Computed values

At the N12 level, Sr4InSi3 [Pmm2] shows an enthalpy of formation of -0.3 eV per atom.
At the HSE06 hybrid DFT level, HfVF6 [Fm-3m, no. 225] (remark: doubtful: it includes the strain energy of another functional's geometry) shows an enthalpy of formation of -3.8 eV per atom.
At the DFT-LDA level, ordered WS1.5Se0.5 [P3m1, no. 156] (remark: doubtful: it includes the strain energy of another functional's geometry) shows an enthalpy of formation of -0.9 eV per atom.
According to DFT-LDA, ZnMoO4 (zinc molybdenum oxide) [C2/c, no. 15] (remark: doubtful: it includes the strain energy of another functional's geometry) has an enthalpy of formation of -2.2 eV per atom. As measured, ZnMoO4 (P-1) has a formation enthalpy of -1139.7 kJ/mol.
According to HSE06 hybrid DFT, U2Cu2In [P4/mbm] (remark: not the ground state; doubtful: it includes the strain energy of another functional's geometry) has an enthalpy of formation of 0.0 eV per atom.
At the PET-OMAD-S (machine-learned potential) level, Ag2MgSnSTe3 [Cc, no. 9] shows an enthalpy of formation of -0.3 eV per atom.
At the SOGGA11 level, Zr3Al4 [Immm, no. 71] shows an enthalpy of formation of -0.5 eV per atom.
At the DFT (PBEsol) level, Fe2N (diiron nitride) [P-3m1, no. 164] (remark: doubtful) shows an enthalpy of formation of -0.1 eV per atom. When Fe2N (Pbcn) is measured, the formation enthalpy is -34.01 kJ/mol (powder, 298 K, oxide-melt solution calorimetry).
At the DFT (PBEsol) level, RhCo3 [Imm2, no. 44] shows an enthalpy of formation of 0.0 eV per atom.
At the r2SCAN+rVV10 level, W3TaSe8 [P-6m2] (remark: doubtful: it includes the strain energy of another functional's geometry) shows an enthalpy of formation of -0.7 eV per atom.
According to rev-vdW-DF2, SbScSeTe2 [R3m, no. 160] has an enthalpy of formation of -0.8 eV per atom.
According to r2SCAN meta-GGA, Co2Pt5Ni5 [C2/m] has an enthalpy of formation of -0.1 eV per atom.
At the AM05 level, ScTa2Ga4 [I4/mmm, no. 139] (remark: doubtful: it includes the strain energy of another functional's geometry) shows an enthalpy of formation of -0.4 eV per atom.
According to DFT-LDA, Ti6IrPt [Pm-3] (remark: doubtful: it includes the strain energy of another functional's geometry) has an enthalpy of formation of -0.6 eV per atom.
According to DFT (PBEsol), Sr4Zn2N2AsP [Pm, no. 6] has an enthalpy of formation of -0.9 eV per atom.
At the PET-OMAD-S+D3(BJ) (machine-learned potential) level, CsGeSbI6 [P-31m, no. 162] shows an enthalpy of formation of -0.9 eV per atom.
At the DFT (PBEsol) level, AgGe2Te3 [C2/c, no. 15] shows an enthalpy of formation of -0.1 eV per atom.
According to SevenNet-0 (machine-learned potential), YOF (yttrium oxide fluoride) [P63/mmc, no. 194] has an enthalpy of formation of -3.6 eV per atom. In experiments on YOF (R-3m), the formation enthalpy is -1235 kJ/mol (powder, 298 K, oxide melt drop solution calorimetry).
At the LAK level, ordered Hf0.2Zr0.8N [I4/mmm, no. 139] (remark: doubtful: it includes the strain energy of another functional's geometry) shows an enthalpy of formation of -1.8 eV per atom.
At the r2SCAN meta-GGA level, InTeS [P21/c] shows an enthalpy of formation of -0.5 eV per atom.
According to r2SCAN meta-GGA, PbHgSSe [P2/m] has an enthalpy of formation of -0.3 eV per atom.
At the r2SCAN meta-GGA level, Ni3PtAu2Cu9 [Cm, no. 8] (remark: doubtful) shows an enthalpy of formation of 0.1 eV per atom.
According to DFT-LDA, AgTlBr2Cl2 [Cm, no. 8] (remark: doubtful: it includes the strain energy of another functional's geometry) has an enthalpy of formation of -0.7 eV per atom.
At the MACE-MPA-0 (machine-learned potential) level, Be6CdHgSe8 [F-43m] shows an enthalpy of formation of -0.6 eV per atom.